Boltzmann equation in r²SCAN run on tetragonal Pb4ZrTi3O12 (I4mm, tetragonal) finished: ratio of κL in the most conductive direction to that in the least conductive at 300 K (Boltzmann transport, r²SCAN) = 1.65, lattice thermal conductivity along the least conductive direction at 300 K (BTE, r2SCAN) = 1.43 W/m·K, r2SCAN BTE mode-averaged phonon linewidth normalized by frequency at 300 K = 5.60 %, κl,avg at T = 300 K (r²SCAN) = 2.1 W/m·K
r2SCAN run on trigonal La2WO6 (P31c, trigonal), (2-1-12)-oriented surface (remark: perhaps lowered by a distortion) finished: surface energy per unit area = 1.01 J/m2
HSE06, on the structure from r²SCAN run on siliceous ferrierite (SiO2) (Immm, orthorhombic) finished: ε∞ (HSE06) = 1.86 [experiment: SiO2 (amorphous): electronic permittivity 2.098 (extrapolated from visible refractive index, refractive index dispersion)]
HSEsol run on trigonal Lu2MgAu2Se5 (P3m1, trigonal) finished: total magnetic moment per atom = 0.00 μ_B/atom
r2SCAN run on monoclinic CdZnSbAs (P2_1/c, monoclinic), (001)-oriented surface finished: surface energy per unit area = 0.40 J/m2
r2SCAN run on orthorhombic Mg2MnPd3Te3 (Imm2, orthorhombic) finished: bulk modulus B0 = 86 GPa
r2SCAN run on monoclinic Li2LuScCO2 (P2_1/m, monoclinic) (remark: without LO-TO splitting) finished: highest-frequency Γ mode without LO–TO splitting = 690 cm⁻¹
r²SCAN+rVV10 run on triclinic Mg4Sb2S7 (P-1, triclinic), non-spin-polarized finished: crystal density = 3.58 g/cm³, E_coh = 3.76 eV/atom
r²SCAN with the gap of HSE06, with independent particles run on orthorhombic MnSnN2 (Pna2_1, orthorhombic) finished: 193 nm k value of the film = 1.09, real part of the film's complex refractive index at 193 nm = 2.49
Boltzmann equation in r²SCAN+U run on monoclinic Cs4Cu2HgO4 (C2/m, monoclinic), temperature: 300 finished: r2SCAN+U BTE mode-averaged phonon linewidth normalized by frequency at 300 K = 8.10 %
r²SCAN, harmonic run on rock salt ScN (Fm-3m, cubic) finished: lowest Γ-point optical phonon frequency (r2SCAN, negative if imaginary) = 300 cm⁻¹, largest vibrational wavenumber at the Brillouin-zone centre (r2SCAN, LO shift omitted) = 300 cm⁻¹, lowest phonon frequency at cell-doubling wave vectors from r2SCAN (negative values denote imaginary modes) = 213 cm⁻¹, r²SCAN minimum phonon frequency (negative if imaginary, otherwise set to 0) = 0 cm⁻¹, maximum phonon frequency (r2SCAN) = 673 cm⁻¹, mode-averaged phonon frequency ω_avg from the r2SCAN meta-GGA = 381 cm⁻¹ [experiment: ScN (Fm-3m): highest zone-centre phonon 340.7 cm⁻¹ (film, spectroscopic ellipsometry)]
HSE06 run on orthorhombic Ag2Ti2VO6(PO4) (Pna2_1, orthorhombic) finished: calculated direct band gap = 3.56 eV